Calculated properties

crystal; symmetry; system; method; remark; result; measured
Sn2Al; I4/mmm; -; PET-OMat-S (machine-learned potential); -; ΔEf 0.12 eV per atom; -
trigonal SnGe₂SiO₈; P3, trigonal; external pressure of 10 GPa; PBE; -; "unit-cell edge length a 4.885 angstrom; c 9.191 angstrom; ρ 3.672 g/cm3; avg. NN distance rNN 1.688 angstrom; shortest Si–X distance (X in the first shell) 1.588 angstrom; distance from Si to its farthest first-shell neighbor 1.622 angstrom"; -
orthorhombic NiFe₅Mn₂; Amm2, orthorhombic; -; PBEsol; -; "density of states N(E) averaged over approximately EF ± 0.2 eV 1.605 states/eV per atom; near-EF spin polarization 4.31 %; largest single-site spin moment (m_max) 2.100 Bohr magnetons"; -
BeReN2; P63/mmc; -; WC; doubtful: it includes the strain energy of another functional's geometry; ΔEf -0.19 eV per atom; -
LiLaTi2O6; P4/mmm; -; r2SCANh; -; calculated Eg (direct) 3.455 eV; -
hexagonal MoTiSe₂S₂; P6̄m2, hexagonal; (0001) in-plane biaxial strain of -3%; r2SCAN; -; calculated energy band gap 0.00 eV; -
trigonal CuAgCo; P3m1, trigonal; -4.5% (0001) biaxial strain, out-of-plane dimension fixed; PBE; -; "density of states N(E) averaged over approximately EF ± 0.4 eV 0.740 states/eV per atom; largest single-site spin moment (m_max) 1.560 Bohr magnetons; E(ε) − E(0) 70.08 meV/atom; average in-plane stress (tensile positive) -21.16 GPa"; -
rhombohedral ZrHf₄C₅; R3̄m, rhombohedral; (0001) in-plane biaxial strain of +2%; PBEsol; -; density of states N(E) averaged over approximately EF ± 0.2 eV 0.147 states/eV per atom; -
C16 NiZr₂; I4/mcm, tetragonal; (001) in-plane biaxial strain of +1.6%; MACE-MPA-0 (machine-learned potential); -; average volume per atom 19.0 Å³/atom; unstrained NiZr2 (I4/mcm): volume 18.47 Å³/atom (diffraction)
Sr2ZrTiO6; P4mm; -; PBE; -; static dielectric constant κ 60.1; -
trigonal Al₂BiLaO₆; P3̄m1, trigonal; -; PBEsol; -; hole eff. mass (directional harmonic avg.) 1.960 m_e; -
In2Ga2SSe3; P3m1; -1% biaxial strain in the (0001) plane; PBE+D3(BJ); -; calculated Eg (direct) 0.579 eV; -
orthorhombic GeSiO₄; Cmmm, orthorhombic; -; GW (G0W0 from PBE); -; calculated energy band gap 5.05 eV; -
MnFe; Pm-3m; -; PBE; -; net magnetization 1.57 Bohr magnetons per atom; -
Ta3NbO10; Pm; +1.5% shear strain between [100] and [001]; MACE-MPA-0+D3(BJ) (machine-learned potential); -; "E(ε) − E(0) 1.332 meV/atom; shear component of the stress tensor 0.739 GPa"; -
cryolite-type ScNa₃Cl₆; -; (001) in-plane biaxial strain of -2.4%; PBE; -; average volume per atom 24.0 Å³/atom; -
orthorhombic Ni₂V₂NbTa; Amm2, orthorhombic; -; PBE; -; net magnetization 0.00 Bohr magnetons per atom; -
alpha-Fe2O3; R-3c; +1.5% biaxial strain in the (0001) plane; r2SCAN; -; net magnetization 0.00 Bohr magnetons per atom; unstrained Fe2O3 (α (hematite), R-3c): saturation moment per atom 0.002 μB (in a saturating field, along perpendicular to [111], weak ferromagnetic moment of canted antiferromagnet)
CdI2-type MgI2; P-3m1; -1.2% biaxial strain in the (0001) plane; vdW-DF2; -; calculated energy band gap 3.32 eV; -
cubic CaBa₃; Pm3̄m, cubic; -; PBEsol; -; ΔEf 0.11 eV per atom; -
InFeO3; R-3c; -; PBE; -; net magnetization 0.47 Bohr magnetons per atom; -
hexagonal titanium monoarsenide; P6₃/mmc, hexagonal; (0001) in-plane biaxial strain of -2%; PBE; -; "density of states N(E) averaged over approximately EF ± 0.2 eV 0.443 states/eV per atom; E(ε) − E(0) 8.003 meV/atom; average in-plane stress (tensile positive) -3.625 GPa"; -
Au2AgBi; P-6m2; -; PBEsol; -; "ρ 13.20 g/cm3; Bi-site bond length averaged over the 6 nearest neighbours 2.876 angstrom"; -
MgFeO2; Pmmm; +0.5% biaxial strain in the (001) plane; LDA; doubtful; density of states N(E) averaged over approximately EF ± 0.4 eV 0.698 states/eV per atom; -